Simulation summary

cubic Ag2O (Pn-3m) by PBEsol (remark: doubtful) => stiffness matrix element C12 87.28 GPa
ordered Mg0.5Zn0.5O (P3m1, No. 156), P3m1 site ordering, fraction of unlike pairs = 33% by PBE+D3 (remark: doubtful: it includes the strain energy of another functional's geometry) => formation enthalpy -2.1 eV atom⁻¹
sodium vanadium manganese fluoride (Na6VMn2F18) (P-3m1, No. 164) by PBE+U => magnetization M 0.3 μB/atom
Ga2AlNAs2 (Pm, No. 6) by PBE => average volume per atom 19 Å³ per atom
half-Heusler MnPtSn (F-43m) by PBEsol => cell parameter a 6.119 Å, crystallographic density D_x 10.69 g/cm³, mean nearest-neighbor separation 2.650 Å, minimum first-shell distance around Pt 2.650 Å, first-shell Pt bond distance (max.) 2.650 Å; vs experiment: a = 6.263 Å (diffraction)
intermetallic Fe4CoPtNi4 (Pm, No. 6), +1.5% (001) biaxial strain by PBEsol => calculated energy band gap 0.0 eV
RbKH4N2 (Pm, No. 6) by PBE+D3(BJ) => CBM effective mass 0.41 m0
YTaO4 (yttrium tantalate) (P-4m2, No. 115) by PBE => average volume per atom 12 Å³ per atom; vs experiment: YTaO4 (P2/c): volume 12.25 Å³/atom (diffraction)
La (lanthanum) (Fm-3m, No. 225), at 8 gigapascals by PBE (remark: doubtful) => cell parameter a 4.922 Å, mean nearest-neighbor separation 3.481 Å, average of the 12 shortest interatomic distances from the La site 3.481 Å
GeTiO4 (P-42_1m, No. 113), -1.6% (001) biaxial strain by PET-OMAD-S (machine-learned potential) => average volume per atom 10 Å³ per atom
HfSTe, sheet, -0.5% biaxial strain in its plane by r²SCAN => average in-plane stress (tensile positive) -0.416 N/m
Co2Ni2SiGe (P3m1, No. 156) by PBE => formation enthalpy -0.3 eV atom⁻¹